Calculated properties

crystal  space group  system  lab value  functional  calculated electronic band gap [eV]
GeSiO4  C2221  -  -  HSE06@PBE  5.94
monoclinic SnGeTe₂  Cm, No. 8  +1.2% shear, axes [001] and [010]  -  DFT-HSE06  0.45
cubic GeSi₇  P4̄3m, No. 215  uniaxial strain ∥ [111]: -2%  -  GLLB-SC  0.49
tetragonal InPS₄  I4̄, No. 82  at p = 4 GPa  InPS4 (I-4) at ambient pressure: band gap = 3.44 eV  DFT-PBE  2.26
trigonal MgCd₂Zn₅S₈  P3m1, No. 156  -  -  DFT-PBE  1.60
tetragonal MnPd₅Ni₆  P4/mmm, No. 123  -  -  MS2  0.00
orthorhombic PdAuSn₈  C222, No. 21  (001) biaxial strain, ε = +0.75%  -  DFT-PBE  0.00
trigonal GaYN₂  P3m1, No. 156  -  -  GW (G0W0 from PBE)  1.54